Zr2Fe3Ga in #194 | r2SCAN | bulk modulus: 134 GPa
Sb4SiS8 in #216 | r2SCAN+rVV10 | volume: 25.4 Å³/atom
BiGeTe3 in #162 | r2SCAN+rVV10 | density: 6.48 g/cm³ | energy above competing phases: -28 meV/atom | cohesive energy: 3.01 eV/atom
PbCrO(BO3) in #62 | HSE06 | volume: 12.3 Å³/atom; vs measured: volume 12.00 Å³/atom (diffraction)
Nd2Zr3O8Br2 in #60 | HSE06 (remark: 4f levels left out) | theoretical least direct gap: 5.06 eV
kurgantaite (SrCaB5O9Cl·H2O) | diffusion Monte Carlo on cohesion (with LDA's fixed nodes, against r2SCAN) | correction by diffusion Monte Carlo to the cohesive energy: -0.03 eV per atom
ZnCoF6 in #148 | r2SCAN | largest atomic moment: 3.34 μB | magnetisation: 0.00 T | lead of parallel spins over the best other order: -23 meV per magnetic atom
TbMg2 in #194 | r2SCAN | density: 4.42 g/cm³ | energy above competing phases: 4 meV/atom | states at Fermi level: 0.96 per eV per atom
Ba3Nb5O15 in #127, (110) slab | r2SCAN | work function: 2.40 eV
Zn2SeS in #160, (11-20) slab | r2SCAN | surface energy: 0.45 J/m2
CsO2 in C2/m | r2SCAN | bulk modulus: 20 GPa
MgFeCrO4 in #74 | HSE06 | volume: 10.5 Å³/atom
Fe3Co3Ga2 in #47 | r2SCAN | bulk modulus: 174 GPa
Ru3Al2Ge4 in #63 | r2SCAN | net magnetic moment: 0.00 μB/atom
La2Mn3ZnGe4 in P-4m2 | r2SCAN | shear modulus: 55 GPa | Young's modulus: 134 GPa
BiSbTeSe2 in R3m | AFQMC on cohesion (against r2SCAN+rVV10) | correction by AFQMC to the cohesive energy: -0.03 eV per atom